First-principles data

rhombohedral BiFeO3 (bismuth ferrite) [R3c, rhombohedral], pressurized to 5 GPa | r²SCAN+rVV10 | net magnetic moment μ 0.0 Bohr magnetons per atom [measured: BiFeO3 (perovskite): saturation moment per atom = 0.01 μB (in a saturating field, 5 K, weak ferromagnetism of canted antiferromagnet, epitaxial film, SQUID magnetometry)]
tetragonal NiCo5Ti4 [P4/mmm, tetragonal] | DFT-r2SCAN | net magnetic moment μ 0.6 Bohr magnetons per atom
tetragonal NiPtFe6 [P4/mmm, tetragonal] | DFT-PBEsol | net magnetic moment μ 2.1 Bohr magnetons per atom
rhombohedral Fe2BiTiO6 [R3, rhombohedral], uniaxial strain ε = -1.6% along [0001] | DFT-PBEsol | net magnetic moment μ 0.0 Bohr magnetons per atom
rhombohedral FePd (iron palladium) [R-3m, rhombohedral], under biaxial strain of -3% in the (0001) plane | DFT (LDA) | net magnetic moment μ 1.5 Bohr magnetons per atom [measured: unstrained FePd (alloy, Fm-3m): saturation moment per atom = 1.685 μB (magnetic induction)]
orthorhombic In6Fe3La [Pmmn, orthorhombic] | DFT-PBE | net magnetic moment μ 0.2 Bohr magnetons per atom
tetragonal NiCo5Ru2 [P4/mmm, tetragonal], constrained to the Fe2Co5Ni lattice | DFT-PBEsol | net magnetic moment μ 0.7 Bohr magnetons per atom
CaFeOS [Cmc21], -1.5% biaxial strain in the (001) plane | DFT-PBE | net magnetic moment μ 0.0 Bohr magnetons per atom
tetragonal RuTiSr2O6 [P4/mmm, tetragonal], under biaxial strain of +2.4% in the (001) plane | DFT-PBEsol (remark: doubtful) | net magnetic moment μ 0.0 Bohr magnetons per atom
cubic CoLi6Cl8 [Fm-3m, cubic], under biaxial strain of -0.8% in the (111) plane | DFT-PBE | net magnetic moment μ 0.2 Bohr magnetons per atom
monoclinic MoFeSi2 [P21, monoclinic], +1.5% [010]/[100] shear strain | DFT-PBEsol | net magnetic moment μ 0.1 Bohr magnetons per atom
monoclinic CuNiCo [C2, monoclinic], under biaxial strain of -4.5% in the (010) plane | DFT-PBEsol | net magnetic moment μ 0.7 Bohr magnetons per atom
cubic Fe2GeC4 [Fd-3m, cubic] | DFT-PBEsol | net magnetic moment μ 0.4 Bohr magnetons per atom
spinel V2CuS4, pressurized to 1.5 GPa | HSEsol | net magnetic moment μ 0.4 Bohr magnetons per atom
orthorhombic Al6Ni3Eu [Pmmn, orthorhombic] | PBE+U | net magnetic moment μ 0.7 Bohr magnetons per atom
tetragonal ReCoPb2O6 [I4/m, tetragonal] | DFT (LDA) | net magnetic moment μ 0.3 Bohr magnetons per atom
monoclinic NiI2 (nickel iodide) [C2/m, monoclinic], uniaxially strained by -2.4% along [100], zero transverse strain | rVV10 | net magnetic moment μ 0.0 Bohr magnetons per atom
orthorhombic Co2Tl2Si2O7 [Ama2, orthorhombic] | PBE+U | net magnetic moment μ 0.0 Bohr magnetons per atom
monoclinic NiPd2Co [Cm, monoclinic] | optB88-vdW | net magnetic moment μ 0.8 Bohr magnetons per atom
hexagonal GaCrMo3Hf9 [P63/mmc, hexagonal] | DFT-PBE | net magnetic moment μ 0.0 Bohr magnetons per atom
tetragonal AlMnLa2O6 [P4/mmm, tetragonal], pressurized to 10 GPa | DFT-PBE (remark: doubtful) | net magnetic moment μ 0.3 Bohr magnetons per atom
FeCo2NiB2 [Fmm2], -3% biaxial strain in the (100) plane | DFT-PBE | net magnetic moment μ 0.6 Bohr magnetons per atom
TaMnRuAl [F-43m] | DFT-PBE | net magnetic moment μ 0.2 Bohr magnetons per atom
WReS3Se [P3m1] | DFT (LDA) | net magnetic moment μ 0.0 Bohr magnetons per atom
tetragonal NiPtCo [I4mm, tetragonal] | DFT-r2SCAN | net magnetic moment μ 1.0 Bohr magnetons per atom
trigonal Mn2Bi2Rb2O7 [P-3m1, trigonal] | PBE+U | net magnetic moment μ 0.6 Bohr magnetons per atom
monoclinic ZnMnS2 [Cm, monoclinic], under biaxial strain of -2% in the (010) plane | DFT-HSE06 | net magnetic moment μ 0.0 Bohr magnetons per atom
Mn5Co3N2 [Pmm2], +3.6% shear strain between [010] and [100] | AM05 (remark: doubtful) | net magnetic moment μ 0.7 Bohr magnetons per atom
B20 MnSi [P213], -0.8% uniaxial strain along [111] | DFT (LDA) | net magnetic moment μ 0.5 Bohr magnetons per atom [measured: unstrained MnSi (P213): saturation moment per atom = 0.2 μB (magnetization measurement)]
tetragonal HgCuCl4 [P-4m2, tetragonal] | PBE+D3(BJ) | net magnetic moment μ 0.2 Bohr magnetons per atom
Ru2FeV [Fm-3m], on the lattice of Ru2FeSn | DFT (LDA) | net magnetic moment μ 1.1 Bohr magnetons per atom
NaCu3Cr2F12 [Cmmm] | DFT-r2SCAN | net magnetic moment μ 0.2 Bohr magnetons per atom